{"formula": "ZrTa2C3", "sg": "P-3m1", "xc": "SCAN", "density of electronic states g(E) within roughly 0.4 eV on either side of the Fermi level [states/eV per atom]": 0.273}
{"formula": "Pt4Ni4Ge3Si5", "sg": "Pm", "xc": "PBEsol", "density of electronic states g(E) within roughly 0.4 eV on either side of the Fermi level [states/eV per atom]": 0.290}
{"formula": "WMoN", "sg": "I-4m2", "xc": "LDA", "density of electronic states g(E) within roughly 0.4 eV on either side of the Fermi level [states/eV per atom]": 0.629}
{"formula": "TiTa2N3", "sg": "I4/mmm", "xc": "WC", "density of electronic states g(E) within roughly 0.4 eV on either side of the Fermi level [states/eV per atom]": 0.412}
{"formula": "NbW3Se8", "sg": "Pmm2", "case": "P_Se (site 1 of 4), with 12.5% phosphorus", "xc": "LDA", "density of electronic states g(E) within roughly 0.4 eV on either side of the Fermi level [states/eV per atom]": 0.476}
{"formula": "Ag", "experiment": "shear modulus 29 GPa (fcc), Young's modulus 75 GPa (annealed), C11 122 GPa (fcc), C12 93.4 GPa (A1, single crystal, 298 K, adiabatic), C44 46.1 GPa", "xc": "LDA", "density of electronic states g(E) within roughly 0.4 eV on either side of the Fermi level [states/eV per atom]": 0.270, "Hill shear modulus [GPa]": 38.97, "aggregate Young's modulus Y (VRH) [GPa]": 106.9, "C11 [GPa]": 166.5, "C12 [GPa]": 125.1, "C44 [GPa]": 59.44}
{"formula": "ordered W0.5Mo0.5Te2", "sg": "P21/m", "case": "Sb_Te (site 1 of 4), with 12.5% antimony", "xc": "PBE+D3(BJ)", "density of electronic states g(E) within roughly 0.4 eV on either side of the Fermi level [states/eV per atom]": 0.340}
{"formula": "AgSe", "sg": "F-43m", "case": "neutral Ag-on-Se antisite, 32-atom cell", "xc": "PBE", "density of electronic states g(E) within roughly 0.4 eV on either side of the Fermi level [states/eV per atom]": 0.769}